DFT results

crystal  space group  system  observed  theory  remark  result
InAl4As2Sb3  Cm  -  -  r2SCAN+rVV10  doubtful: it includes the strain energy of another functional's geometry  ΔE_f -0.3 eV/atom
InAgNi2  P4/mmm  -  -  SevenNet-l3i5 (machine-learned potential)  -  mean atomic volume 15 A^3/atom
CdPb3S2Se2  R-3m  -  -  TPSS  doubtful: it includes the strain energy of another functional's geometry  ΔE_f -0.6 eV/atom
ZnSiN2  R3m  -  -  DFT-LDA  -  direction-averaged hole mass m_h (harmonic mean) 0.662 m₀
Ca2LiPSe  P4/mmm  -3% biaxial strain in the (001) plane  -  DFT (r2SCAN)  -  mean atomic volume 25 A^3/atom
monoclinic zirconium dioxide  -  -  formation enthalpy = -1101 kJ/mol (at 298.15 K)  DFT (PBEsol)  doubtful: two programs disagree under PBEsol  ΔE_f -3.5 eV/atom
B2 PtAl  Pm-3m  -  -  LAK  -  mean atomic volume 15 A^3/atom
ScHf2N  P6_3/mmc  -  -  hybrid DFT (HSE06)  -  mean atomic volume 18 A^3/atom
post-perovskite calcium ruthenium trioxide  -  -  Debye temperature = 607 K (polycrystal, calorimetric, low-temperature heat capacity)  DFT (PBEsol)  -  elastic-constant Debye temperature T_D 580.7 K
chromium disilicide  Fddd  +3% biaxial strain in the (001) plane, other dimensions held  -  PET-OMat-S (machine-learned potential)  -  wavenumber of the lowest-lying optical phonon at the Brillouin zone centre (negative if imaginary) 168.5 cm⁻¹
LiSr2O2Br  R-3m  -  -  DFT (r2SCAN)  -  wavenumber of the lowest-lying optical phonon at the Brillouin zone centre (negative if imaginary) 53.15 cm⁻¹; mean clamped-ion dielectric constant 3.067; isotropically averaged refractive index n(λ → ∞) 1.751; linear birefringence (e-ray index minus o-ray index) -0.096
Sn3C3Si2  P3m1  -  -  hybrid DFT (HSE06)  -  ΔE_f 0.8 eV/atom
palladium monosilicide  P4/nmm  -  PdSi (Pnma): volume = 14.65 Å³/atom (diffraction)  HSEsol+SOC  -  mean atomic volume 14 A^3/atom
Ga5N3P2  R3m  -  -  DFT (r2SCAN)  -  mean density of states in a window of roughly ±0.2 eV centred on E_F 0.042 states/eV per atom
CdNiRhSc  F-43m  -  -  r2SCAN+rVV10  -  mean density of states in a window of roughly ±0.2 eV centred on E_F 0.568 states/eV per atom; average electron speed at the Fermi level 3.580 10⁵ m/s
15R-SiC  R3m  -0.8% uniaxial strain along [11-20]  -  DFT (r2SCAN)  -  E_strained − E_unstrained 1.046 meV atom⁻¹; σ_uniaxial (tensile > 0) -4.076 GPa